Simulation summary

At the DFT-r2SCAN level, Mo2Cu3Ga8 (space group I-43d) shows a volume of 16.2 Å³ per atom.

According to r2SCAN+rVV10, C₁₆H₁₆ClNO₃ (space group P2₁) has a volume of 9.4 Å³ per atom.

At the DFT-r2SCAN level, Sm₃Co₁₁B₄ (space group P6/mmm) shows a volume of 12.0 Å³ per atom.

According to DFT-r2SCAN, NaAc₂InS₅ (space group Cmc2₁) has a volume of 24.8 Å³ per atom.

Measurements on AlF3 (R-3c) find a volume of 10.92 Å³/atom (diffraction). According to DFT-r2SCAN, AlF₃ (space group Im3̄) has a volume of 11.0 Å³ per atom.

According to DFT-r2SCAN, Ba₅Sr₄Mg₂ (space group Pbam) has a volume of 55.1 Å³ per atom.

At the r2SCAN+U level, Tl₂CoF₆ (space group C2/m) shows a volume of 13.9 Å³ per atom.

At the DFT-r2SCAN level, Sr₂Pd₆SiP (space group R3̄m) shows a volume of 19.7 Å³ per atom.

According to DFT-r2SCAN, LaInSnGe (space group Pmmm) has a volume of 25.5 Å³ per atom.

At the DFT-r2SCAN level, LaCo₂In (space group Pmma) shows a volume of 20.2 Å³ per atom.

At the r2SCAN+rVV10 level, CsBaNbS₄ (space group P2₁/m) shows a volume of 32.1 Å³ per atom.

At the r2SCAN+U+rVV10 level, NiPd₂I₆ (space group C2/m) shows a volume of 32.5 Å³ per atom.

According to DFT-r2SCAN, VCoIr₂ (space group P4/mmm) has a volume of 12.9 Å³ per atom.

According to DFT-r2SCAN, ZrTiC (space group Pmmn) has a volume of 15.3 Å³ per atom.

At the r2SCAN+rVV10 level, C₁₀H₄ClNO₂S₂ (space group Pnma) shows a volume of 11.7 Å³ per atom.

At the r2SCAN+rVV10 level, C₁₁H₁₂ClO₄P (space group P1̄) shows a volume of 9.8 Å³ per atom.

According to r2SCAN+rVV10, C13H9CoNO5 (space group Imma) has a volume of 10.7 Å³ per atom.

According to DFT-r2SCAN, Cs₂ZnRu(CN)₆ (space group Fm3̄m) has a volume of 18.6 Å³ per atom.

At the DFT-r2SCAN level, RuSbTe (space group Pmn21) shows a volume of 22.6 Å³ per atom.

At the DFT-r2SCAN level, Na₃GeS₃ (space group P2₁/c) shows a volume of 22.6 Å³ per atom.

At the DFT-r2SCAN level, YPd2ZnGa2 (space group P-3m1) shows a volume of 17.6 Å³ per atom.

According to r2SCAN+rVV10, Bi₃OTe₃ (space group P6₃/m) has a volume of 32.4 Å³ per atom.

At the DFT-r2SCAN level, PaCmO4 (space group R-3m) shows a volume of 13.6 Å³ per atom.

At the r2SCAN+U level, CrCm₂SbO₇ (space group Imma) shows a volume of 12.7 Å³ per atom.